How well do first-principles methods describe C6H20N2O9Pt (P-1)?

### Volume
| source | value | notes |
|---|---|---|
| r2SCAN+rVV10 | 8.16 Å³/atom | calculated |
| experiment | 8.39 Å³/atom | 100 K, diffraction |